PBE predicts that monoclinic ordered SnGe0.5Si5.5C (Cm, no. 8) has a formation enthalpy of 0.35 eV/atom.
PBEsol gives the (1 1 0) surface of β′-AuZn (t_film = 9.0 Å) a density of states within about 0.2 eV of the Fermi energy of 0.252 states/eV per atom.
LDA gives the (0001) surface of trigonal Cu2HfP2 (P-3m1, no. 164) (t_film = 6.1 Å) (remark: doubtful: it includes the strain energy of another functional's geometry) a γ_surf of 0.87 J m⁻².
PBEsol predicts that a neutral vacancy on the Ta sublattice in hexagonal TaNb2N3 (P-6m2, no. 187) (24-atom simulation cell, with respect to the elemental phases) has an E_form of 4.07 eV.
revTPSS predicts that the (1 0 0) surface of tetragonal HfSiSe (hafnium silicon selenide) (P4/nmm, no. 129) (t_film = 5.4 Å) (remark: doubtful: it includes the strain energy of another functional's geometry) has a γ_surf of 1.86 J m⁻².
PBE+D3(BJ) gives the (0 1 0) surface of monoclinic SnSi2CGe2 (Cm, no. 8) (t_film = 7.4 Å) an IP of 4.58 eV.
HSE06@PBE predicts that the (1 0 0) surface of tetragonal Cd2ZnSe3 (I-4m2, no. 119) (t_film = 4.3 Å) has a calculated lowest direct bandgap of 2.760 eV. When bulk Cd2ZnSe3 (alloy, P63mc) is measured, the band gap is 1.99 eV (295 K, photoluminescence).
optB88-vdW predicts that the (1 0 0) surface of tetragonal SrCu2Sb2 (P4/nmm, no. 129) (t_film = 9.0 Å) has an electron work function of 4.19 eV.
PBE gives a substitutional Sb impurity at the Te site in ZnTe (zinc telluride) (1 in every 16 substituted) a ΔE_sub of 1.43 eV.
rev-vdW-DF2 predicts that monoclinic SnPtSe4 (P2/m, no. 10) has a density of states within about 0.2 eV of the Fermi energy of 0.095 states/eV per atom.
PET-OMat-S (machine-learned potential) predicts that monoclinic Fe3NiSb3As5 (Pm, no. 6) has a G_Hill of 55.35 GPa, an E_Hill of 139.9 GPa, a highest Γ-point phonon frequency of the simulation cell of 306.9 cm^-1, a mixing energy relative to Fe3NiSb8 and Fe3NiAs8 in the P2/m structure of 47.18 meV per atom, a Hill-averaged Poisson ratio of 0.264 and a longitudinal wave speed cL in a polycrystal of 4.758 km/s.
LDA predicts that the (11-20) surface of trigonal CaMg2Bi2 (P-3m1, no. 164) (t_film = 9.6 Å) has an IP of 4.37 eV.
LDA gives tetragonal Ni12Ge2AlSi (I4/mmm, no. 139) (remark: doubtful) a density of states within about 0.4 eV of the Fermi energy of 0.665 states/eV per atom.
PBEsol predicts that a neutral vacancy on the N sublattice in hexagonal antiperovskite LiBa3N (cell size N_atoms = 30) has a density of states within about 0.4 eV of the Fermi energy of 0.958 states/eV per atom.
r2SCAN+D4 gives a two-dimensional (2D) nanosheet of monoclinic Bi2In2As3Br3 (Cm, no. 8) (layer count 1) a calculated lowest direct bandgap of 1.053 eV.
PET-MAD-S 1.6 (machine-learned potential) predicts that NaBiSSe (R3m) (remark: without LO-TO splitting) has a top zone-centre optical mode of 225 cm^-1.
SevenNet-0 (machine-learned potential) gives the (1 0 0) surface of tetragonal NiAgIn4 (I422, no. 97) (t_film = 10.2 Å) a γ_surf of 0.40 J m⁻².
PBE gives ZrGeSi (Fdd2) a formation enthalpy of -0.54 eV/atom.
PBE predicts that a neutral P-on-As antisite defect in tetragonal ordered AlP0.5As0.5 (P-4m2, no. 115) (cell size N_atoms = 32) has an average displacement of first-nearest-neighbor atoms away from the defect site of -0.065 angstrom and a largest displacement of a host atom of 0.065 angstrom.
rev-vdW-DF2 predicts that a sheet of MoTe2 (P21/m) (1 layer) has an electron work function of 4.69 eV. In the lab, MoTe2 (1T' (monoclinic), P21/m) shows a work function of 4.5 eV (film, UPS).
r2SCAN+rVV10 predicts that the (11-20) surface of PbSnSSe (R3m) (8.5 Å film) has an IP of 4.73 eV.
r2SCAN predicts that a substitutional Br impurity at the Se site (3-fold site) in triclinic Ir3Te4Se4 (P-1, no. 2) (1 in every 12 substituted) (remark: doubtful: it includes the strain energy of another functional's geometry) has a ΔE_sub of 0.30 eV.
PBE predicts that triclinic ordered CuInS0.5TeSe0.5 (P1, no. 1) has a formation enthalpy of -0.36 eV/atom.
PW91 predicts that SbAs3 (R3m) has a formation enthalpy of 0.01 eV/atom.